Calculated properties

Compound, Space group, System, Functional, V/N [A^3/atom], measured
GaGeSe, No. 166, -, HSE06, 26.0, -
ZrBi, No. 63, -, LDA, 23.9, "volume = 24.80 Å³/atom (293 K, diffraction)"
CoMoSeO6, No. 18, -, r²SCAN+U+rVV10, 12.2, -
Na2NiO3, No. 12, -, r2SCAN, 10.0, -
LaMnO3, Pnma, -, r2SCAN, 12.0, "volume = 12.24 Å³/atom (298 K, diffraction)"
Zn2SiS4, I-42m, -, r²SCAN+rVV10, 20.3, -
InGa2Te3, No. 12, -, HSE06, 35.3, -
M'-type GdTaO4, -, -, r2SCAN, 12.6, volume = 12.61 Å³/atom (diffraction)
SrAg3Sb2, No. 12, spin polarization neglected, r2SCAN, 24.7, -
Ta3B4, No. 71, -, r2SCAN, 10.3, volume = 10.30 Å³/atom (diffraction)
Ca2P6O17, No. 4, -, r²SCAN+rVV10, 14.7, -
Y3ZnN, No. 221, -, r2SCAN, 21.6, -
Hf3CN2, No. 71, -, r2SCAN, 11.8, -
Cu2SiSe3, No. 9, -, r²SCANh, 20.7, -
Y2Ru2O7, Fd-3m, -, r2SCAN, 11.9, -
Ti3PdZn2, No. 99, -, r2SCAN, 15.4, -
NaNi3H6, C2/m, -, r2SCAN, 9.1, -
RaLaAuS3, No. 63, -, r²SCAN+rVV10, 26.4, -
Cs2AgTaS4, No. 70, -, r2SCAN, 33.3, volume = 32.40 Å³/atom (diffraction)
ScHf4N5, No. 71, -, r2SCAN, 11.5, -
La3U2O10, Cm, -, r²SCAN+U, 14.2, -
ScWSi, No. 189, -, r2SCAN, 16.8, -
TaRhSi, No. 62, -, r2SCAN, 14.5, volume = 14.51 Å³/atom (diffraction)
holmium iron garnet (Ho3Fe5O12), -, -, r²SCAN+U, 11.8, -